How well do first-principles methods describe C4H6S3 (P21/c)?

### Volume
| source | value | notes |
|---|---|---|
| r²SCAN+rVV10 | 11.89 Å³/atom | calculated |
| experiment | 12.31 Å³/atom | 150 K, diffraction |